r²SCAN predicts that HfZrGe2O8 in Amm2 has a ρ of 7.039 g/cm³, an average nearest-neighbour interatomic distance of 1.927 Å, a cell parameter a of 3.560 Å, a unit-cell parameter b of 6.586 Å, a unit-cell edge length c of 10.93 Å and a mean bond length between the Ge site and its 4 nearest neighbours of 1.906 Å.
GGA-PBE predicts that half-Heusler BiNiLu has a ρ of 11.11 g/cm³, an average nearest-neighbour interatomic distance of 2.780 Å, a cell parameter a of 6.420 Å and a mean bond length between the Lu site and its 4 nearest neighbours of 2.780 Å. As measured, it has a = 6.335 Å (polycrystal, powder X-ray diffraction).
PBE+D3(BJ) gives trigonal ordered SnSe1.5Te0.5 in P3m1 a ρ of 6.465 g/cm³, an average nearest-neighbour interatomic distance of 2.867 Å, a cell parameter a of 3.889 Å, a unit-cell edge length c of 23.61 Å and a mean bond length between the Sn site and its 6 nearest neighbours of 2.889 Å.
GGA-PBEsol gives rhombohedral TiPbO3 in R3m a ρ of 8.198 g/cm³, an average nearest-neighbour interatomic distance of 1.995 Å, a cell parameter a of 5.556 Å and a unit-cell edge length c of 6.888 Å. When TiPbO3 (P4mm) is measured, the density is 7.9 g/cm³ (single crystal).
GGA-PBEsol predicts that trigonal Ga2MgNaGe2 in P3m1 has a ρ of 4.756 g/cm³, an average nearest-neighbour interatomic distance of 2.733 Å, a cell parameter a of 4.449 Å, a unit-cell edge length c of 6.761 Å and a mean bond length between the Na site and its 14 nearest neighbours of 3.147 Å.
PBE+D3(BJ) predicts that hexagonal VInTe2Se2 in P-6m2 has a ρ of 6.708 g/cm³, an average nearest-neighbour interatomic distance of 2.735 Å, a cell parameter a of 3.713 Å, a unit-cell edge length c of 12.00 Å and a mean bond length between the Te site and its 3 nearest neighbours of 2.717 Å.
GGA-PBEsol gives CaV4O8 in R-3m a ρ of 3.967 g/cm³, an average nearest-neighbour interatomic distance of 1.979 Å, a cell parameter a of 5.639 Å, a unit-cell edge length c of 16.96 Å and a mean bond length between the V site and its 6 nearest neighbours of 1.956 Å.
GGA-PBE predicts that triclinic ordered Ge0.5Si0.5O2 in P1 (P1 order with 25% unlike pairs) (remark: doubtful: the cells may differ in a second way, such as a distortion that only some of them made, so their differences needn't come from the stated change) has a ρ of 2.804 g/cm³ and an average nearest-neighbour interatomic distance of 1.682 Å.